DFT results

[MS2] Ti3Pd5 (P4/mmm, No. 123): volume = 15 Å³ per atom
[PET-OMAD-S+D3(BJ) (machine-learned potential)] C2N2Te2 (P212121, No. 19), at 2 GPa: volume = 19 Å³ per atom
[PBEsol] LaZnAl2Ga (I4mm, No. 107): volume = 20 Å³ per atom
[rigid-ion Morse (force field)] BaMn3O4 (Cmmm, No. 65) (remark: doubtful: it relaxed to a cell whose proportions differ from the given one's by over 8%): volume = 16 Å³ per atom
[r2SCAN] Pt5Ni (P4/mmm, No. 123), antiferromagnetic order between adjacent (001) planes: volume = 15 Å³ per atom
[r²SCAN-L] IrAl2 (Fm-3m): volume = 17 Å³ per atom
[HSE06] In3GaN4 (R-3m, No. 166), at 7.5 GPa: volume = 11 Å³ per atom
[PET-OMat-S (machine-learned potential)] HfTiMoCo (P4mm): volume = 16 Å³ per atom
[MACE-MPA-0 (machine-learned potential)] GdAl2 (Fd-3m, No. 227): volume = 21 Å³ per atom
[PBEsol] Fe3RhPt2 (P3m1, No. 156): volume = 13 Å³ per atom
[PBEsol] α-Sr2VO4, biaxially strained by +0.75% in the (001) plane: volume = 13 Å³ per atom [experimental value: unstrained Sr2VO4 (I4/mmm): volume = 13.22 Å³/atom (diffraction)]
[PBEsol] NaZnSb (P4/nmm, No. 129), biaxially strained by +3% in the (001) plane: volume = 25 Å³ per atom [experimental value: unstrained NaZnSb (P4/nmm): volume = 24.61 Å³/atom (diffraction)]